DFT results

Bi2ZnB2O7 in Pba2 by HSE06 => theoretical energy gap 3.73 eV; vs experiment: Bi2ZnB2O7 (phase not stated): band gap = 3.03 eV
La2IrZn3 in Cm by r²SCAN => theoretical energy gap 0.00 eV
LiB6C in Amm2, start: r²SCAN by GW (G0W0@r2SCAN) => theoretical energy gap 2.46 eV
BaSiN2 in Cmce by HSE06 => theoretical energy gap 4.15 eV; vs experiment: optical gap = 4.1 eV (roughly, at an unstated temperature)
ilmenite-type MgGeO3 in R-3 by HSE06 => theoretical energy gap 6.01 eV; vs experiment: MgGeO3 (Pbca): optical gap = 5.68 eV (polycrystal, 295 K, diffuse reflectance)
GeSb2Se4 in R3m by HSE06+D3 => theoretical energy gap 0.29 eV
Ba2UO3N in Immm by HSE06 => theoretical energy gap 3.18 eV
Ba16Hf7RuO32 in P4/mmm by PBE0 => theoretical energy gap 3.13 eV
GaSb2Te2Cl4 in P-1 by HSE06 => theoretical energy gap 1.14 eV
CsAlTe3 in P2_1/c by G0W0 with spin-orbit coupling => theoretical energy gap 2.60 eV
OsNb15N20 in Cm by r²SCAN => theoretical energy gap 0.00 eV
stannite-type Cu2ZnGeTe4 by HSE06 => theoretical energy gap 0.39 eV